NbTa₅C₆ in C2/m, (100) slab, 4.7 Å film / r2SCAN meta-GGA / computed band gap: 0.00 eV
defect chalcopyrite CdIn2Se4 in I-4 / r2SCAN meta-GGA / computed band gap: 1.46 eV [observed: band gap = 1.3 eV (β, indirect, absorption edge)]
SnSi₂C₃ in Imm2, freestanding sheet, 1 layer / DFT-LDA / computed band gap: 0.00 eV
wurtzite copper(I) chloride, (101̄0) slab, 9.9 Å film / LDA+U / computed band gap: 2.06 eV [observed: bulk CuCl (zincblende, F-43m): band gap = 3.4 eV]
Hf₂SnBaO₆ in Pmm2 / revPBE / computed band gap: 3.28 eV
SnSi₂CGe₂ in Imm2, (100) slab, 7.7 Å film / DFT (PBE) / computed band gap: 0.00 eV
face-centered cubic zinc, (001) slab, 5.8 Å film / DFT (PBE) / computed band gap: 0.00 eV [observed: bulk Zn (P63/mmc): band gap = 0 eV (a metal, no gap)]
CdMgCl₄ in C2/m, freestanding sheet, 2 layers / HSE06 hybrid DFT / computed band gap: 5.53 eV
Sn₄CuAu₃ in C2/m / DFT (PBEsol) / computed band gap: 0.00 eV
SnSi in F-43m / GW (G0W0@PBEsol) / computed band gap: 0.80 eV
A-type yttrium oxide / PBE0@PBE / computed band gap: 6.67 eV [observed: Y2O3 (cubic, Ia-3): band gap = 5.6 eV]
tetragonal hafnium oxide / HSE06@PBE / computed band gap: 6.40 eV [observed: HfO2 (amorphous): band gap = 5.7 eV (electron energy loss spectroscopy)]
AlCuNi in Imm2, (110) slab, 10.5 Å film / DFT (PBE) / computed band gap: 0.00 eV
1T-tantalum disulfide, freestanding sheet, 4 layers / DFT-LDA / computed band gap: 0.00 eV
Sr3AsBr3 in Pm-3m / GW (G0W0@PBE) / computed band gap: 2.65 eV
CdHgS2 in P3m1, (11-20) surface, 8.3 Å film / HSE06 hybrid DFT / computed band gap: 2.33 eV
zirconium titanate in C2/m, (100) slab, 12.2 Å film / DFT (PBE) / computed band gap: 3.37 eV [observed: bulk ZrTiO4 (alloy, Pbcn): band gap = 3.65 eV (diffuse reflectance at room temperature)]
SnAg₃, thin film exposing the (100) face, about 7 Å thick, with Ni for the outermost Ag / DFT (PBE) / computed band gap: 0.00 eV
rock-salt NaCl in Fm-3m, (001) surface, 5.6 Å film / PBE0@PBE / computed band gap: 7.16 eV [observed: bulk NaCl (NaCl type, Fm-3m): band gap = 8.5 eV]
SnTiS₂Se₂ in Pm, freestanding sheet, 1 layer / optB88-vdW / computed band gap: 0.00 eV
fluorite CdF2 in Fm-3m, (110) surface, 9.7 Å film / GLLB-SC / computed band gap: 5.95 eV [observed: bulk CdF2 (Fm-3m): band gap = 8.0 eV (approximate)]
gallium antimonide, thin film exposing the (110) face, about 9 Å thick, with P for the outermost Sb / DFT-LDA / computed band gap: 0.32 eV
CdPbSeTe in R3m, (112̄0) slab, 4.4 Å film / HSE06 hybrid DFT / computed band gap: 2.73 eV
CdPbS₂ in R3̄m, (101̄0) slab, 3.5 Å film / PBE0@PBE / computed band gap: 1.98 eV
BiNaSSe in R3m, (112̄0) slab, 6.2 Å film / revPBE / computed band gap: 0.78 eV
ZnCd₂S₃ in P3m1, (112̄0) slab, 8.1 Å film / HSE06+D3(BJ) / computed band gap: 2.88 eV
rammelsbergite (NiAs2) in Pnnm, (010) surface, 5.8 Å film / r2SCAN meta-GGA / computed band gap: 0.00 eV [observed: bulk NiAs2 (β, rammelsbergite, marcasite type, Pnnm): band gap = 0.05 eV (ceramic, approximate thermal gap from 400-500 K data, sintered sample, resistivity versus temperature)]
griceite (lithium fluoride) / HSE06@PBE / computed band gap: 10.98 eV [observed: band gap = 13.6 eV (NaCl structure)]
AlGa₂N₃ in Imm2 / HSE06@PBE / computed band gap: 3.54 eV [observed: AlGa2N3 (alloy, P63mc): band gap = 4.09 eV (film, photoluminescence peak)]
WNbS₄ in Pmma, freestanding sheet, 1 layer / DFT-LDA / computed band gap: 0.00 eV
lead telluride, thin film exposing the (010) face, about 8 Å thick / DFT-LDA / computed band gap: 0.54 eV
Al₆NbHf in C2/m / r2SCAN meta-GGA / computed band gap: 0.00 eV